When the chromium iron iridium germanide CrFeIr4Ge2 [No. 166] is calculated with PW91, the magnetic moment is 0.86 μB/atom.
We ran DFT-LDA on the zirconium vanadium fluoride ZrVF6 [No. 225] and found that its magnetic moment is 0.37 μB/atom.
When La2Co2O3Se2 [No. 139] (ferromagnetically ordered) is calculated with HSE06 hybrid DFT, the magnetic moment is 0.67 μB/atom.
We ran DFT (PBEsol) on the Pd-Ni compound PdNi [No. 187] and found that its magnetic moment is 0.58 μB/atom.
We ran DFT (PBE) on the titanium chromium nitride Ti2CrN3 [No. 12] and found that its magnetic moment is 0.24 μB/atom.
When TaWCo6 [P4/mmm] (on the lattice of TaWRu6) is calculated with TPSS, the magnetic moment is 0.34 μB/atom.
We ran rev-vdW-DF2 on alpha-chromia (at 2.5 gigapascals) and found that its magnetic moment is 0.00 μB/atom.
We ran DFT-LDA on the Ru-Co-Cu compound Ru2Co3Cu5 [No. 187] ((10-10)-plane biaxial strain: +2%) and found that its magnetic moment is 0.32 μB/atom.
When rutile-type vanadium(II) fluoride ((001)-plane biaxial strain: +1%) is calculated with mBJ, the magnetic moment is 1.00 μB/atom.
When the Mn-Co-Pd compound MnCoPd [No. 107] is calculated with DFT (PBEsol) (remark: doubtful), the magnetic moment is 1.53 μB/atom.
We ran r2SCAN meta-GGA on the potassium lithium manganese oxide KLiMn3O6 [No. 5] (at 12 gigapascals) and found that its magnetic moment is 0.27 μB/atom.
When CrNbCSi [No. 160] is calculated with WC, the magnetic moment is 0.06 μB/atom.
When the Fe-Pt-Ni compound FePtNi2 [No. 47] ((001)-plane biaxial strain: -1.2%) is calculated with DFT-LDA, the magnetic moment is 1.00 μB/atom.
We ran rVV10 on Mn2SSe [No. 99] ((001)-plane biaxial strain: +1.5%) and found that its magnetic moment is 0.00 μB/atom.
We ran r2SCAN meta-GGA on a sheet of MnSb2F12 (-0.75% uniaxial strain in its plane, at right angles to a shortest lattice vector) and found that its magnetic moment is 0.33 μB/atom.
When CeAsS [No. 129] is calculated with r2SCAN meta-GGA (remark: doubtful: the cells may be in different spin or electronic states, so their differences needn't come from the stated change), the magnetic moment is 0.23 μB/atom.
We ran vdW-DF2 on fct iron platinum (at 20 gigapascals) and found that its magnetic moment is 1.58 μB/atom. Experiment gives FePt (P4/mmm) at ambient pressure a net moment of 1.7 μB/atom.
We ran revPBE on a 2D sheet of chromium iron bromide CrFeBr6 (ε_biax = -1.6% in plane) (remark: not the ground state) and found that its magnetic moment is 1.00 μB/atom.
We ran DFT (PBE) on Ba2MgFe4Si4 [Cmcm] and found that its magnetic moment is 0.46 μB/atom.
When Fe3O4 [Fd-3m] is calculated with DFT-LDA (remark: not the ground state), the magnetic moment is 0.86 μB/atom. Measurements on it find a saturation moment per atom of 0.6 μB (spinel).
We ran DFT-LDA on a 2D sheet of vanadium dioxide (VO2) and found that its magnetic moment is 0.33 μB/atom.
We ran PW91 on the Mn-Ru-Ni-Al compound MnRu2NiAl4 [No. 65] and found that its magnetic moment is 0.25 μB/atom.
When cubic iron(III) fluoride [No. 221] (biaxially strained by +1.6% in the (001) plane, cell otherwise fixed) is calculated with DFT (PBEsol), the magnetic moment is 1.24 μB/atom.
When copper cobalt tin sulfide (Cu2CoSnS4) [No. 42] (uniaxial strain ε = +1% along [001]) is calculated with DFT (PBE), the magnetic moment is 0.00 μB/atom.
When CrFeCl4 [Cm] (+2.4% biaxial strain in the (001) plane) is calculated with r2SCAN+rVV10, the magnetic moment is 1.32 μB/atom.
We ran DFT (PBE) on VFe2BP [No. 63] and found that its magnetic moment is 0.48 μB/atom.
We ran rSCAN on C15 ZrCo2 [No. 227] ((001)-layered antiferromagnetic order) and found that its magnetic moment is 0.00 μB/atom.
We ran DFT (PBE) on the iron cobalt boride Fe2Co21B6 [No. 225] and found that its magnetic moment is 1.01 μB/atom.
We ran r2SCAN meta-GGA on CaFeBO4 [No. 37] and found that its magnetic moment is 0.00 μB/atom.
When Ba2H6CoO6 [No. 14] ((010)-plane biaxial strain: +3.6%) is calculated with r2SCAN meta-GGA, the magnetic moment is 0.20 μB/atom.
We ran DFT (PBE) on lithium iron phosphate (LiFePO4) [No. 82] and found that its magnetic moment is 0.57 μB/atom. As measured, LiFePO4 (orthorhombic olivine, Pnma) has a saturation moment per atom of 0.6286 μB (single crystal, in a saturating field, 5 K, pulsed-field magnetization).
When tetragonal Mn3Ga is calculated with revPBE, the magnetic moment is 0.45 μB/atom. Experiment gives it a saturation moment per atom of 0.26 μB (D022).